Computed values

## cubic rubidium hexabromotellurate
vdW-DF-cx results
unit-cell parameter a: 10.740 angstrom
observed: a = 10.774 Å (synchrotron powder X-ray diffraction)

## hexagonal tantalum disilicide
BEEF-vdW results
unit-cell parameter a: 4.795 angstrom
length of lattice vector c: 6.591 angstrom
observed: a = 4.782, c = 6.569 Å (CrSi2 type, hexagonal)